Crystal; Symmetry; System; Method; Remark; Result; measured
α-WP2; -; uniaxially strained by -2.4% along [001]; GGA-PBE; -; V/N 15 Å3/atom; unstrained WP2 (C2/m): volume 14.60 Å³/atom (diffraction)
ZnCd3O4; Pm-3m; -; PBE+U; -; density of states within about 0.4 eV of the Fermi energy 0.048 states/eV per atom; -
S; #55; -; r²SCAN; doubtful: it includes the strain energy of another functional's geometry; total energy with respect to the P3221 structure 327.1 meV per atom; -
Cr2NbSi6; #21; (001)-plane biaxial strain: +2%; PET-MAD-S 1.6 (machine-learned potential); -; "strain energy per atom 10.93 meV per atom; average in-plane stress (tensile positive) 6.555 GPa"; -
In3AlO6; R3; +1.6% biaxial strain in the (0001) plane, other dimensions held; GGA-PBE; -; CBM effective mass 0.18 mₑ; -
In3GaTe2Se2; P3m1; +1% uniaxial strain along [1-100]; r²SCAN+D3(BJ); -; "hole effective mass (harmonic mean over directions) 0.181 mₑ; strain energy per atom 0.556 meV per atom; uniaxial stress σ (positive in tension) 0.593 GPa"; -
FeBr2; -; sheet, isotropic in-plane strain of +3%; GGA-PBEsol; -; theoretical electronic band gap 0.0 eV; -
NiPtCoFe; #47; (001)-plane biaxial strain: -1%; PET-OMat-S (machine-learned potential); -; V/N 12 Å3/atom; -
Ga3InO6; #146; (0001)-plane biaxial strain: +1.5%; WC; -; CBM effective mass 0.20 mₑ; -
WHfO5; #107; -; GGA-PBEsol; -; theoretical lowest direct bandgap 1.369 eV; -
Mg2SeS; P-4m2; -; r²SCAN+rVV10; -; V/N 24 Å3/atom; -
TiSnSr2O6; #225; P = 15 GPa; GGA-PBE; -; V/N 12 Å3/atom; -
Sc2O2Se; I4/mmm; -; GGA-PBEsol; -; "crystallographic density Dx 4.610 g cm⁻³; mean distance to the closest neighbouring atom 2.271 Å; lattice parameter along the a axis 3.589 Å; unit cell dimension c 11.24 Å; ⟨dNN⟩ (Sc site, 4-fold coordination) 2.063 Å"; -
face-centered cubic Ni; -; P = 4.5 GPa; MEAM (force field); -; V/N 11 Å3/atom; Ni (Fm-3m) at ambient pressure: volume 10.94 Å³/atom (diffraction)
Al2Ga4SbPAs4; #5; (001)-plane biaxial strain: -1%; GGA-PBEsol; -; CBM effective mass 0.07 mₑ; -
SiSe2; P3221; -; r²SCAN; -; V/N 26 Å3/atom; SiSe2 (Ibam): volume 28.28 Å³/atom (diffraction)
Sn2Mn3Mo3; #6; -; MACE-MPA-0 (machine-learned potential); -; E_f 0.1 eV atom⁻¹; -
CGeSi4; #44; -; PET-MAD-S 1.6 (machine-learned potential); -; K0 111 GPa; -
ZnF2; #62; P = 2.5 GPa; GGA-PBEsol; -; V/N 11 Å3/atom; ZnF2 (P42/mnm) at ambient pressure: volume 11.56 Å³/atom (293 K, diffraction)
CoPtGeSi; #6; -; PET-OMat-S (machine-learned potential); -; V/N 14 Å3/atom; -
HfSnS4; #164; -; r²SCAN+rVV10; -; CBM effective mass 0.46 mₑ; -
Al6Fe6Gd; #71; -; PBE+U; -; V/N 14 Å3/atom; -
Mn2KRb2O4; #63; -; PBE+U; -; largest atomic spin magnetic moment 3.670 μB; -
Sn6Ni2Co; #139; -; PET-OMat-S (machine-learned potential); -; "c44 21.84 GPa; isotropic Poisson ratio (VRH) 0.337; longitudinal wave velocity of the polycrystalline aggregate 3.817 km/s; aggregate shear-wave velocity VS 1.894 km/s; Debye temperature derived from elastic moduli 231.8 K"; -
Al5AuW2; #123; -; DFT-LDA; doubtful; density of states within about 0.2 eV of the Fermi energy 0.219 states/eV per atom; -
SnCdBa2H8; #99; (001)-plane biaxial strain: -3%; PBE+D3(BJ); -; "strain energy per atom 6.556 meV per atom; average in-plane stress (tensile positive) -2.343 GPa"; -
SnMn2CdO6; #146; lattice parameters set to CoMn2SnO6 values; AM05; -; "density of states within about 0.2 eV of the Fermi energy 0.359 states/eV per atom; electron spin polarization in an energy window around EF 98.37 %; largest atomic spin magnetic moment 3.852 μB"; -
NbMoN2; #187; uniaxially strained by -0.8% along [0001]; GGA-PBE; -; "density of states within about 0.2 eV of the Fermi energy 0.456 states/eV per atom; mean carrier speed at the Fermi energy 3.948 10⁵ m/s; strain energy per atom 1.133 meV per atom; uniaxial stress σ (positive in tension) -4.220 GPa"; -
VWSe4; -; sheet, on the lattice of MoWSe4; GGA-PBE; -; net spin moment 0.1 μ_B/atom; -
Sc4InAl2N7; R3m; -; PET-OMat-S (machine-learned potential); -; E_f -1.4 eV atom⁻¹; -
hcp Cd; P63/mmc; -; CHGNet 0.3.0 (machine-learned potential); -; wavenumber of the lowest-lying optical phonon at the Brillouin zone centre (negative if imaginary) 19.99 cm^-1; -
VCrTe4; #10; -; vdW-DF-cx; -; net spin moment 0.6 μ_B/atom; -